First-principles data

In3GaP3As (R3m) by GGA-PBEsol (remark: without LO-TO splitting) → highest phonon wavenumber at q = 0 (without LO–TO splitting) 351 1/cm
D023 Pd3In by r²SCAN (remark: without LO-TO splitting) → highest phonon wavenumber at q = 0 (without LO–TO splitting) 200 1/cm
MoNi2Al (P4/mmm) by PET-OMat-S (machine-learned potential) (remark: without LO-TO splitting) → highest phonon wavenumber at q = 0 (without LO–TO splitting) 323 1/cm
Sc2GeSb (R-3m) by HSE (remark: without LO-TO splitting) → highest phonon wavenumber at q = 0 (without LO–TO splitting) 252 1/cm
γ-gallium selenide, uniaxially strained by -0.8% along [11-20] by rVV10 (remark: without LO-TO splitting) → highest phonon wavenumber at q = 0 (without LO–TO splitting) 288 1/cm [experiment: unstrained GaSe (γ, R3m): highest zone-centre phonon 307.4 cm⁻¹ (single crystal, 298 K, A1 mode, Raman scattering)]
MgHf2Au3 (P4/mmm), at 7.5 GPa by HSE (remark: without LO-TO splitting) → highest phonon wavenumber at q = 0 (without LO–TO splitting) 267 1/cm
Sc2TeSe (P-6m2) by PET-OMAD-S (machine-learned potential) (remark: without LO-TO splitting) → highest phonon wavenumber at q = 0 (without LO–TO splitting) 248 1/cm
Pd2Fe7 (P-31m) by r²SCAN (remark: doubtful: the cells may be in different spin or electronic states, so their differences needn't come from the stated change; without LO-TO splitting) → highest phonon wavenumber at q = 0 (without LO–TO splitting) 290 1/cm
MnZn2CoSe4 (P-42m), uniaxially strained by +0.75% along [001] by r²SCAN (remark: without LO-TO splitting) → highest phonon wavenumber at q = 0 (without LO–TO splitting) 255 1/cm
GeTiO4 (Cmmm) by GGA-PBEsol (remark: without LO-TO splitting) → highest phonon wavenumber at q = 0 (without LO–TO splitting) 799 1/cm
InPbSb (P63mc) by WC (remark: without LO-TO splitting) → highest phonon wavenumber at q = 0 (without LO–TO splitting) 121 1/cm
LaIrCu (Imma) by HSE (remark: without LO-TO splitting) → highest phonon wavenumber at q = 0 (without LO–TO splitting) 245 1/cm
KSe8 (I4/mmm) by MACE-MPA-0 (machine-learned potential) (remark: without LO-TO splitting) → highest phonon wavenumber at q = 0 (without LO–TO splitting) 345 1/cm
GaAlAs2 (Pmm2) by PET-OMAD-S (machine-learned potential) (remark: without LO-TO splitting) → highest phonon wavenumber at q = 0 (without LO–TO splitting) 359 1/cm
RuPt (P4/nmm) by PET-OMAD-S (machine-learned potential) (remark: without LO-TO splitting) → highest phonon wavenumber at q = 0 (without LO–TO splitting) 243 1/cm
cinnabar (HgS) (P3221) by GGA-PBEsol (remark: without LO-TO splitting) → highest phonon wavenumber at q = 0 (without LO–TO splitting) 326 1/cm [experiment: highest zone-centre phonon 342 cm⁻¹ (Raman and infrared spectroscopy)]
NiTa2O6 (nickel tantalate) (C2/m) by PET-OMat-S (machine-learned potential) (remark: without LO-TO splitting) → highest phonon wavenumber at q = 0 (without LO–TO splitting) 838 1/cm
RaMgPH (P3m1), +1% biaxial strain in the (0001) plane, other dimensions held by GGA-PBEsol (remark: without LO-TO splitting) → highest phonon wavenumber at q = 0 (without LO–TO splitting) 930 1/cm
Mg2Ni3Si (R-3m) by DFT-LDA (remark: without LO-TO splitting) → highest phonon wavenumber at q = 0 (without LO–TO splitting) 459 1/cm
BiGaSe2Te (P21/m), at 3 GPa by rVV10 (remark: without LO-TO splitting) → highest phonon wavenumber at q = 0 (without LO–TO splitting) 217 1/cm
In7N2P5 (R3m) by r²SCAN (remark: without LO-TO splitting) → highest phonon wavenumber at q = 0 (without LO–TO splitting) 530 1/cm
ScCuSi (P63/mmc), biaxial ε_∥ = +1.6%, (0001) plane by DFT-LDA (remark: without LO-TO splitting) → highest phonon wavenumber at q = 0 (without LO–TO splitting) 350 1/cm
Mn2SnS4 (Cmmm), +2.25% [010]/[100] shear strain by HSE (remark: without LO-TO splitting) → highest phonon wavenumber at q = 0 (without LO–TO splitting) 312 1/cm
Ti4IrCu (P4/mmm) by GGA-PBEsol (remark: without LO-TO splitting) → highest phonon wavenumber at q = 0 (without LO–TO splitting) 336 1/cm